Calculated properties

Compound, Space group, System, lab value, Functional, Remark, Result
Ga3N2As, "R32, No. 155", -, -, rVV10, -, CBM effective mass 0.18 mₑ
AlFe2B2 MAB phase, -, -, "ordered moment 1.4 μB (orthorhombic AlFe2B2 type, for Fe, neutron powder diffraction)", PBEsol+SOC, -, density of electronic states g(E) within roughly 0.2 eV on either side of the Fermi level 0.508 states/eV per atom; highest spin moment of any atom 1.207 Bohr magnetons; magnitude of the largest atomic orbital magnetic moment 0.005 Bohr magnetons
manganese diboride (MnB2), "P6/mmm, No. 191", "uniaxial [0001] strain of +2.4%, laterally clamped", "unstrained MnB2 (AlB2 type, P6/mmm): saturation moment per atom 0.0833 μB (bulk magnetic measurements)", rVV10+SOC, -, magnetic moment 0.00 μB/atom
PtCa2, "R-3m, No. 166", at the lattice parameters of Ba2Pt, -, PBEsol+SOC, -, density of electronic states g(E) within roughly 0.2 eV on either side of the Fermi level 0.455 states/eV per atom
Al3Ag4, "I4mm, No. 107", "(001) biaxial strain, ε∥ = +2.4%, ε⊥ = 0", -, mBEEF, doubtful, density of electronic states g(E) within roughly 0.2 eV on either side of the Fermi level 0.395 states/eV per atom
Al9Ag2Cu4, "C2/m, No. 12", under uniaxial strain of +1.5% in the [010] direction, -, CHGNet 0.3.0 (machine-learned potential), -, E(ε) − E(0) 0.613 meV/atom; σ_uniaxial (tensile > 0) 0.851 GPa
Ca3SbBrCl2, "P4/mmm, No. 123", -, -, revTPSS, -, CBM effective mass 0.40 mₑ
CuCd2GaSe4, Pmn21, -, -, PET-OMat-S (machine-learned potential), -, formation enthalpy -0.53 eV per atom
Y5As, R-3m, -, -, DFT-r2SCAN, -, bulk modulus B 42 GPa
Ag2Mg2Sr3Sb4, "P-3m1, No. 164", -, -, DFT-r2SCAN, -, Debye characteristic temperature from elastic data 255.9 K
C4H12I4N2, "P-1, No. 2", -, -, DD-r²SCANH, -, calculated smallest direct gap 3.877 eV
IrMn2O4, "P2/m, No. 10", -, -, DFT-PBEsol, -, formation enthalpy -0.97 eV per atom